DFT results

formula & space group & system & functional & remark & result & experiment \\
\hline
scandium sesquitelluride (Sc2Te3) & R-3, no. 148 & - & MACE-MPA-0 (machine-learned potential) & - & incompressibility 35 GPa & - \\
BaSnO3 & C2/c & (010) surface, 10.4 Å film & PBEsol & - & calculated lowest direct band-gap energy E_dir 1.670 eV & bulk BaSnO3 (cubic perovskite, Pm-3m): smallest direct gap = 3.1 eV (single crystal, optical transmission) \\
La3Ru2Sn7 & P2/m & Al substituting for Sn (site 2 of 4), 1 in 14 & PBEsol & - & D(E) averaged from about 0.4 eV below to about 0.4 eV above EF 0.653 states/eV per atom & - \\
Rb2GeCl4Br2 & I4/mmm, no. 139 & neutral germanium vacancy, 36-atom simulation cell & GAM & - & calculated widest band gap in the vicinity of the Fermi level 0.882 eV; calculated highest occupied to lowest unoccupied eigenvalue gap 0.882 eV & - \\
intermetallic ZrTi2Nb6 & C2/m, no. 12 & (100) surface, d_slab = 9.6 Å & EV93 & - & D(E) averaged from about 0.2 eV below to about 0.2 eV above EF 1.393 states/eV per atom & - \\
NaSrVF6 & P312 & neutral H interstitial, 27-atom cell & HSE06 & doubtful & calculated widest band gap in the vicinity of the Fermi level 2.822 eV & - \\
YPd2Si2 & I4/mmm & (100) surface, 8.2 Å film & r2SCAN+SOC & doubtful & D(E) averaged from about 0.2 eV below to about 0.2 eV above EF 0.538 states/eV per atom & - \\
monoclinic Cu2SiS3 & - & antimony at the silicon position, 1 out of 6 & HSE06 & - & calculated widest band gap in the vicinity of the Fermi level 1.987 eV; calculated highest occupied to lowest unoccupied eigenvalue gap 0.000 eV & undoped Cu2SiS3 (Cc): band gap = 2.56 eV (powder) \\
ZnAl3 & P4/mmm & (110) surface, 8.0 Å film & rMS-RPBEl & doubtful: it includes the strain energy of another functional's geometry & γ_surf 1.01 J/m^2 & - \\
lanthanum zinc oxide La3ZnO & Imma, no. 74 & neutral carbon at an interstitial site, 30-site supercell, all Δμ = 0 relative to the elemental phases & r2SCAN & doubtful: the cell, or its vacuum, may be too small for this result & defect formation enthalpy ΔHf -0.12 eV & - \\
ScHfZr6 & Amm2 & - & MACE-MPA-0 (machine-learned potential) & - & E_form -0.01 eV per atom & - \\
intermetallic Co6Pt2Ni & C2/m, no. 12 & - & PBEsol & - & D(E) averaged from about 0.4 eV below to about 0.4 eV above EF 1.129 states/eV per atom; spin polarization around the Fermi energy -54.47 %; largest local magnetic moment (spin contribution) 1.710 μ_B & - \\
ordered Cd0.5Zn0.5S & I-4m2, no. 119 & tellurium at the sulfur position (next to 2 Cd and 2 Zn), 1 out of 16 & r2SCAN & - & calculated widest band gap in the vicinity of the Fermi level 1.486 eV; calculated highest occupied to lowest unoccupied eigenvalue gap 1.486 eV & - \\
ScAgTe2O8 & Cmmm & (010) surface, 3.6 Å film & HSE06 & - & calculated electronic band gap 1.27 eV & - \\
MnFe3Ni & Fmm2 & - & PBEsol & - & net magnetic moment μ 1.48 Bohr magnetons per atom & - \\
SmSeO3Cl & Pnma, no. 62 & (010) surface, d_slab = 7.1 Å & HSE06 & - & largest local magnetic moment (spin contribution) 4.880 μ_B & - \\